hexagonal CaSi in P63/mmc
functional: PBE
density of states N(E) averaged over approximately EF ± 0.2 eV: 0.360 states/eV per atom
average electron speed at the Fermi level: 9.167 10⁵ m/s
structural energy difference relative to the Cmcm form: 492.5 meV atom⁻¹

Ge3Si5 in Pmm2, +2% biaxial strain in the (001) plane
functional: r2SCAN
V/N: 21.6 Å^3/atom

cubic KTaO3 in Pm-3m
functional: PBEsol
density: 7.006 g/cm³
nearest-neighbor distance averaged over all atoms: 2.160 Å
a: 3.990 Å
Ta-site bond length averaged over the 6 nearest neighbours: 1.995 Å
experiment: density 7.015 g/cm³ (cubic, single crystal), a = 3.99 Å (perovskite, cubic perovskite cell)

hexagonal Zr5CuSn3 in P63/mcm, +1.5% [0001] uniaxial strain
functional: PET-OMat-S (machine-learned potential)
strain energy: 2.118 meV atom⁻¹
axial stress under uniaxial loading (tensile positive): 2.123 GPa

trigonal TaSn2S3Se3 in P3m1, under an applied pressure of 0.5 GPa
functional: LDA
V/N: 21.4 Å^3/atom

orthorhombic GeS in Pnma, +1% biaxial strain in the (100) plane
functional: PBEsol
directionally averaged hole effective mass (harmonic mean): 0.499 m0
experiment: unstrained GeS (orthorhombic layered, Pnma): hole mass 2.44 m_e (along c, 77 K, ARPES)

monoclinic GeSi2N4 in Cc, under biaxial strain of +2% in the (001) plane
functional: PBEsol
distance from Ge to its farthest first-shell neighbor: 1.881 Å
out-of-plane strain ε⊥ for the (001) orientation: -1.248 %

rutile TiO2, ε = +2% along [001], all other strain components zero
functional: PBE
remark: without LO-TO splitting
highest optical phonon frequency at Γ: 750 cm-1
experiment: unstrained TiO2 (rutile, P42/mnm): highest zone-centre phonon 826 cm⁻¹ (Raman)